## rhombohedral ordered Mg0.8Cd0.2Te [R3m, #160]
DFT (PBEsol) results
heat of formation: -0.7 eV per atom

## rhombohedral RbScTe2 [R-3m, #166], [1-100] axis strained uniaxially by -1%
PET-OMat-S (machine-learned potential) results
E(ε) − E(0): 0.473 meV atom⁻¹
σ (uniaxial, tension positive): -0.430 GPa

## CaSn2Te3 [P-3m1]
DFT (r2SCAN) results
average electron effective mass: 0.19 mₑ

## cubic ordered HfAuIn0.75Ga0.25 [P-43m, #215]
hybrid DFT (HSE06) results
density: 12.22 g/cc
average nearest-neighbor distance: 2.748 Å
cell parameter a: 6.386 Å
mean interatomic distance between indium and its 4 nearest neighbouring atoms: 2.783 Å
mean interatomic distance between gallium and its 4 nearest neighbouring atoms: 2.712 Å

## triclinic ordered NaAlSe0.5S1.5 [P1, #1]
hybrid DFT (HSE06) results
mean interatomic distance between sulfur and its 2 nearest neighbouring atoms: 2.259 Å

## rhombohedral K4ZnBi2 [R-3m, #166]
SCAN+rVV10 results
atomic volume: 43 Å³/atom
observed: K4ZnBi2 (C2221): volume 40.82 Å³/atom (293 K, diffraction)

## rhombohedral Sr2PdAg [R3m, #160]
DFT (r2SCAN) results
remark: without LO-TO splitting
highest Γ-point phonon frequency: 177 1/cm

## tetragonal CuAl3As2Te2 [P-4m2, #115]
r2SCAN+D3(BJ)-ATM results
heat of formation: -0.5 eV per atom

## MgMoPt6 [P4/mmm]
SOGGA results
electronic DOS in a window of about ±0.2 eV centered on the Fermi energy: 0.651 states/eV per atom

## orthorhombic ordered Sn0.25Ge0.25Si0.5O2 [Cmmm, #65]
DFT (r2SCAN) results
heat of formation: -2.3 eV per atom

## orthorhombic Pd4Ga [Cmmm, #65]
hybrid DFT (HSE06) results
Debye temperature from elastic constants: 273.4 K

## trigonal ordered Cd0.5Zn0.5S0.5Se0.5 [P3m1, #156], -0.8% biaxial strain parallel to (0001)
SCAN0 results
computed minimum direct band gap: 3.111 eV
observed: Cd0.5Zn0.5S0.5Se0.5 (wurtzite, P63mc): band gap 2.45 eV (film, 300 K, optical transmission)

## Na2ZrCl6 [R-3]
r2SCAN+D3(BJ) results
heat of formation: -2.2 eV per atom
observed: Na2ZrCl6 (P-3m1): formation enthalpy -1835 kJ/mol (298 K)

## tetragonal NiPtCu8 [P4/m, #83], +1.6% biaxial strain parallel to (001)
hybrid DFT (HSE06) results
computed E_g: 0.0 eV

## Rb2Ag2ThO4 [C2/m]
hybrid DFT (HSE06) results
heat of formation: -1.7 eV per atom

## tetragonal Pd3Au [I4/mmm, #139]
DFT (LDA) results
remark: doubtful: it includes the strain energy of another functional's geometry
E − E(Pm-3m): 0.15 meV atom⁻¹